Compound & Symmetry & System & Theory & Remark & Result & measured \\
\hline
ordered WSe$_{1.5}$Te$_{0.5}$ & P-6m2 & - & DFT-LDA & doubtful & electron band mass 0.49 m0 & - \\
NaICl$_{2}$ & P6$_{3}$/mmc & - & MACE-MPA-0 (machine-learned potential) & - & average volume per atom 34.8 Å^3/atom & - \\
L12 Pt3Ni & Pm-3m & +6.75% shear strain between [110] and [001] & optB88-vdW & - & computed band gap E$_{g}$ 0.00 eV & - \\
MoAs2 & C2/m & at 5 GPa & r2SCAN meta-GGA & - & density of states within about 0.2 eV of the Fermi energy 0.301 states/eV per atom; shear modulus (VRH average) 104.1 GPa; E$_{VRH}$ 260.3 GPa; ν$_{H}$ 0.251; speed of sound (longitudinal, polycrystalline) 6.150 km/s; polycrystalline transverse sound velocity 3.547 km/s & - \\
Ru$_{2}$V & Immm & +0.8% biaxial strain in the (100) plane & r2SCAN meta-GGA & - & density of states within about 0.2 eV of the Fermi energy 1.290 states/eV per atom; average Fermi velocity 3.384 10⁵ m/s; total energy per atom referenced to zero strain 2.249 meV/atom; mean in-plane stress σ$_{∥}$ (positive = tensile) 3.600 GPa & - \\
Ga3AlP2Sb2 & R3m & - & r2SCAN meta-GGA & - & a-axis length 4.110 angstrom; unit-cell parameter c 40.30 angstrom; theoretical density 4.576 g/cc; mean nearest-neighbour (NN) spacing 2.458 angstrom; distance from gallium to the closest atom in its first coordination shell 2.367 angstrom; distance from gallium to the furthest atom in its first coordination sphere 2.652 angstrom & - \\
B2 RuAl & Pm-3m & -1.5% uniaxial strain along [111] & vdW-DF-cx & - & computed band gap E$_{g}$ 0.00 eV & unstrained RuAl (Pm-3m): band gap 0 eV (metallic, no gap) \\
Ga3B2P3Sb2 & R3m & +1% biaxial strain in the (0001) plane, other dimensions held & DFT (PBEsol) & - & computed band gap E$_{g}$ 0.00 eV & - \\
ZnCoHf$_{2}$Ge$_{2}$ & P3m1 & - & DFT (PBEsol) & - & bulk modulus K 147 GPa & - \\
AgCaAsS4 & I-4 & - & HSE06 hybrid DFT & - & computed band gap E$_{g}$ 2.73 eV & - \\
ordered MgS$_{0.8}$Te$_{0.2}$ & I-4m2 & +2% biaxial strain in the (001) plane, other dimensions held & HISS & - & computed minimum direct energy gap 3.172 eV & - \\
GaZnZr$_{2}$ & P4/mmm & - & optB88-vdW & - & computed band gap E$_{g}$ 0.00 eV & - \\
In$_{2}$LaNaI$_{6}$ & R3 & - & DFT (PBEsol) & without LO-TO splitting & highest-frequency Γ mode without LO–TO splitting 133 cm^-1 & - \\
Al$_{2}$ScN$_{3}$ & I-4m2 & - & DFT (PBEsol) & - & elastic modulus C$_{33}$ 244.5 GPa; elastic modulus C$_{44}$ 78.87 GPa; ν$_{H}$ 0.328; speed of sound (longitudinal, polycrystalline) 9.021 km/s; polycrystalline transverse sound velocity 4.562 km/s; θ$_{D}$ from elastic constants 671.4 K & - \\
LiK$_{3}$Rb$_{2}$O$_{2}$Te & Pmm2 & - & r2SCAN meta-GGA & - & average volume per atom 30.4 Å^3/atom & - \\
CsClF$_{2}$ & Pnnm & - & DFT (PBEsol) & doubtful & electron band mass 3.33 m0 & - \\